DFT results

| Crystal | Symmetry | System | Theory | Remark | Result | observed |
|---|---|---|---|---|---|---|
| bixbyite diindium trioxide | - | gadolinium at the indium position (GdIn) (site 2 of 2), 1 out of 16 | GGA-PBEsol | - | cell length a 10.20 angstrom; average distance from the dopant site to its 6 nearest neighbors 2.279 angstrom; lattice volume change on a per-atom basis 1.121 % | - |
| MgGa | P-6m2, hexagonal | (11-20) surface plane, slab thickness = 4.7 Å | vdW-DF2 | doubtful | work function 4.08 eV | - |
| YSc4N5 | C2/m, monoclinic | neutral missing scandium atom (VSc) (site 2 of 2), 30-atom supercell | r²SCAN | doubtful: the moment doesn't fit the electron count, so bands are partly filled on this k-mesh | cell spin magnetic moment 1.843 Bohr magnetons; maximum local spin moment 0.307 Bohr magnetons | - |
| CsLaIn2I6 | R3, rhombohedral | cadmium at the indium position (CdIn) (site 1 of 2), 25% Cd-doped | r2SCAN+rVV10 | - | calculated largest spacing between adjacent energy levels near the Fermi level 1.134 eV; calculated energy gap between occupied and unoccupied states 0.382 eV | - |
| HfTa3Si2 | Fmm2, orthorhombic | neutral missing silicon atom (VSi), 36-atom supercell, referenced to the pure elements | r²SCAN | - | E_f 3.74 eV | - |
| Na2ZrTeO6 | R-3, rhombohedral | (11-20) surface plane, slab thickness = 5.5 Å | HSE | doubtful: two programs disagree under PBEsol | closest atom–atom distance 1.826 angstrom | - |
| BaPdTe | I4_1md, tetragonal | - | PET-OMat-S (machine-learned potential) | - | C44 17.30 GPa; Poisson's ratio (Voigt–Reuss–Hill average) 0.328; longitudinal wave velocity of the polycrystalline aggregate 3.387 km/s; transverse acoustic velocity vT in polycrystalline form 1.712 km/s; Debye temperature ΘD from the average sound velocity 183.5 K | - |
| CaScCu2Ge2 | P-3m1, trigonal | (11-20) surface plane, slab thickness = 8.4 Å | MACE-MPA-0 (machine-learned potential) | - | γ_surf 1.11 J m-2 | - |
| SrRu2Ge2 | I4/mmm, tetragonal | (1 0 0) surface plane, slab thickness = 8.6 Å | LDA | - | DOS within ~0.2 eV of EF 0.618 states/eV per atom | - |
| AgAlO2 | Pna21 | V substituting for Ag, 1 in 8 | GGA-PBEsol | doubtful: the moment doesn't fit the electron count, so bands are partly filled on this k-mesh | calculated largest spacing between adjacent energy levels near the Fermi level 0.590 eV; calculated energy gap between occupied and unoccupied states 0.000 eV | undoped AgAlO2 (Pna21): band gap = 2.83 eV |
| Cs2VF4 | I4/mmm, tetragonal | (1 0 0) surface plane, slab thickness = 4.2 Å | HSE | not the ground state | E_vac − E_CBM 0.74 eV | - |
| LaRhCuZn | R3m, rhombohedral | (11-20) surface plane, slab thickness = 6.4 Å | GGA-PBEsol | - | work function 3.66 eV | - |